ScMnRhPt (F-43m)
functional: LDA
volume per atom: 15 A^3/atom

Ru2Co2Ni (P2/m), -3% biaxial strain in the (001) plane
functional: r²SCAN
volume per atom: 12 A^3/atom

SnPb3STeSe2 (Pmm2), +1% uniaxial strain along [100]
functional: GGA-PBEsol
remark: doubtful: the gap is so narrow that the bands may be crossed or inverted
calculated direct band gap: 0.121 eV

Mg4LaZn3 (P4/mmm)
functional: HSE06
calculated band-gap energy: 0.0 eV

Li3Hg2In3Te8 (P-4)
functional: HSE06
calculated direct band gap: 1.591 eV
harmonic mean of the directional hole effective masses: 0.310 mₑ

HgZn4S5 (I-4)
functional: Stillinger-Weber (force field)
lowest Γ-point phonon frequency excluding acoustic modes (imaginary reported as negative): 90.98 cm⁻¹

Zr3Ni (P4/mmm)
functional: OFR2
calculated band-gap energy: 0.0 eV

PbO2 (lead dioxide) (C2/m), at 12 GPa
functional: r²SCAN
volume per atom: 12 A^3/atom
expt.: PbO2 (P42/mnm) at ambient pressure: volume 13.88 Å³/atom (diffraction)

VTaSi (P4/nmm), on the lattice of HfTaSi
functional: r²SCAN
density of electronic states g(E) within roughly 0.2 eV on either side of the Fermi level: 0.864 states/eV per atom
intraband plasma frequency ω_p (isotropic average): 3.444 eV
ω_p (basal plane): 3.867 eV
Drude plasma frequency for light polarized along c: 2.384 eV
(ρλ)_avg over directions: 13.89 10⁻¹⁶ Ω m²
in-plane ρ_0 × λ (⊥ c): 11.80 10⁻¹⁶ Ω m²

BaMg2O3 (P-3m1)
functional: SevenNet-l3i5 (machine-learned potential)
ΔE_f: -2.3 eV per atom

SiGe9 (Cm)
functional: r²SCAN
remark: without LO-TO splitting
highest-frequency Γ mode without LO–TO splitting: 391 cm⁻¹

La3PdAl3Si2 (P-62m)
functional: GGA-PBEsol
ρ(300 K): 93 μΩ-cm

SbSeI (antimony selenoiodide) (P6_3mc)
functional: LDA
average electron effective mass: 0.87 mₑ

TlClBr2 (P1)
functional: optB86b-vdW
calculated band-gap energy: 1.5 eV

Hf2SnSTe5 (Cm)
functional: rev-vdW-DF2
density of electronic states g(E) within roughly 0.4 eV on either side of the Fermi level: 0.533 states/eV per atom

InAgZn (P-6m2)
functional: PET-MAD-S 1.6 (machine-learned potential)
lowest Γ-point phonon frequency excluding acoustic modes (imaginary reported as negative): 33.54 cm⁻¹

Na2CdOTe (P4/mmm)
functional: r²SCAN
strong optical absorption onset E_onset at 10 μm⁻¹: 2.012 eV
reflectance R at λ = 589 nm: 23.35 %
real refractive index (589 nm): 2.766
k at 589 nm: 0.500
real refractive index (193 nm): 1.524
k at 193 nm: 1.581

ZnLaPt (P4/nmm)
functional: r²SCAN
volume per atom: 22 A^3/atom

Ni2B (I4/mcm), +2.4% uniaxial strain along [001]
functional: PET-OMAD-S (machine-learned potential)
volume per atom: 9 A^3/atom
expt.: unstrained Ni2B (I4/mcm): volume 8.82 Å³/atom (diffraction)

Mg2Pt5Cu (I4/mmm)
functional: r²SCAN
ρ(300 K): 10 μΩ-cm

CsPbBr3 (cesium lead bromide) (R-3c), +3% biaxial strain in the (0001) plane
functional: ωB97X
calculated direct band gap: 6.634 eV
E_strain: 7.364 meV atom⁻¹
average of the two in-plane principal stresses (tension taken as positive): 0.981 GPa

CaGeTe2 (Pm)
functional: GW (G₀W₀@HSE06)
calculated band-gap energy: 1.4 eV

LuAlBr6 (C2)
functional: rVV10
remark: doubtful
harmonic mean of the directional hole effective masses: 1.277 mₑ

Ge3SiO8 (Cmmm)
functional: DD-RSH-CAM
calculated band-gap energy: 6.3 eV

CoPt2Ni (P2/m), -1.2% biaxial strain in the (001) plane
functional: LDA
volume per atom: 13 A^3/atom

AgCuCdPbSe4 (I-4)
functional: vdW-DF3-opt1
density of electronic states g(E) within roughly 0.2 eV on either side of the Fermi level: 0.259 states/eV per atom

K2SCl4IBr (I4)
functional: LDA
remark: doubtful: it includes the strain energy of another functional's geometry
ΔE_f: -1.2 eV per atom

zinc-blende SiGe, +1.2% biaxial strain in the (110) plane
functional: MS2
E_strain: 4.050 meV atom⁻¹
average of the two in-plane principal stresses (tension taken as positive): 2.381 GPa

cubic boron arsenide, +1% biaxial strain in the (110) plane
functional: r²SCAN
remark: without LO-TO splitting
highest-frequency Γ mode without LO–TO splitting: 694 cm⁻¹
expt.: unstrained BAs (zinc blende, F-43m): highest zone-centre phonon 697.7 cm⁻¹ (single crystal, Raman spectroscopy)

LiCuGa2Se2S2 (C2), +2.4% biaxial strain in the (010) plane, other dimensions held
functional: GGA-PBEsol
lowest Γ-point phonon frequency excluding acoustic modes (imaginary reported as negative): 73.36 cm⁻¹

Nb5TaIr2 (P-4m2)
functional: r²SCAN
phonon-limited in-plane resistivity ρ_ab at 300 K: 26.91 μΩ-cm
phonon-limited resistivity along the c axis at 300 K: 27.54 μΩ-cm
electron-phonon interaction constant lambda: 0.409
electron MFP at 300 K: 6.258 nm

Ti2TaAl9 (Fmmm)
functional: rev-vdW-DF2
density of electronic states g(E) within roughly 0.4 eV on either side of the Fermi level: 0.353 states/eV per atom